Computed values

Formula	Space group	Case	Theory	Remark	V/N [Å3/atom]	lab value
orthorhombic CS2	#64	-	HSE06+D3	-	30	-
orthorhombic BaSr2O3	#71	ordered Imm2 structure	PBEsol	-	18	-
tetragonal Pu3Si2	#127	-	r2SCAN	-	23	-
tetragonal Ta2NbMo3	#139	-	r2SCAN	-	17	-
C4H6N2O4	P-1	at 2 GPa	PET-MAD-S 1.6+D3(BJ) (machine-learned potential)	-	8	C4H6N2O4 (P-1) at ambient pressure: volume 9.08 Å³/atom (150 K, diffraction)
monoclinic Sc4TeSe5	#5	uniaxially strained by +1.2% along [100]	r2SCAN	-	25	-
tetragonal Ru4CoAl5	#123	-	MACE-MPA-0 (machine-learned potential)	-	13	-
cubic perovskite BaRuO3	Pm-3m	-	vdW-DF-C09	doubtful	13	BaRuO3 (R-3m): volume 13.78 Å³/atom (diffraction)
tetragonal LiCd2GaSe4	#121	-	vdW-DF-C09	-	26	-
rhombohedral MgAl10O16	#160	uniaxially strained by +0.8% along [1-100]	rigid-ion Morse (force field)	-	9	-
orthorhombic Sc6S2OSe6	#44	(001) biaxial strain, ε = -2.4%	r2SCAN	-	31	-
Zr2CoNiSi2	C2/m	-0.75% uniaxial strain along [100]	r2SCAN	-	15	-
trigonal Mo2S2SeTe	#156	(0001) biaxial strain, ε = -1%	r²SCAN+rVV10	-	20	-
K2AgAuS2	P-6m2	-	r²SCAN+D3(BJ)-ATM	-	24	-
monoclinic CuAg5Sn2	#6	uniaxially strained by -1.5% along [001]	PET-OMat-S (machine-learned potential)	doubtful: this method may have relaxed the cell to another structure than the given one	19	-
tetragonal Pt8Pb	#139	-	PBEsol	-	16	-
Pb2Cd2S3Se	Pmm2	-	SCAN	-	31	-
rhombohedral Ge4SnSTe4	#166	1 GPa	PBEsol	-	25	-
tetragonal Pb2Zn2SeTe3	#115	1.5 GPa	LDA	-	31	-
tetragonal Ti4IrAl5	#123	-	MACE-MPA-0 (machine-learned potential)	-	16	-
trigonal BaYCu2Ga2	#164	uniaxially strained by -2.4% along [1-100]	r2SCAN	-	23	-
tetragonal Co2Pb3	#116	-	PBEsol	-	20	-
Hf3Ta3In2	I4mm	-	PBEsol	-	20	-
monoclinic HfZrTiPtS8	#10	-	r²SCAN+rVV10	-	21	-
tetragonal CmSi2	#141	-	HSE06	doubtful: it relaxed to a cell whose proportions differ from the given one's by over 8%	20	-
tetragonal Ni8Zr5Ti3	#139	-	EAM (force field)	-	15	-
cubic perovskite SrNbO3	Pm-3m	at 10 GPa	MS0	-	13	SrNbO3 (Pnma) at ambient pressure: volume 13.07 Å³/atom (diffraction)
triclinic CuAg3Zn2Si2S8	#1	-	PBEsol	-	19	-
rhombohedral ScInSe3	#160	-	rev-vdW-DF2	-	27	-
tetragonal Ti2CuAl2	#107	(001) biaxial strain, ε = -2%	PBEsol	-	15	-
tetragonal TaNbPd	#129	-	PBEsol	-	17	-
MgHg2ZnTe4	R3m	R3m order with 20% unlike pairs	HSE06	-	33	-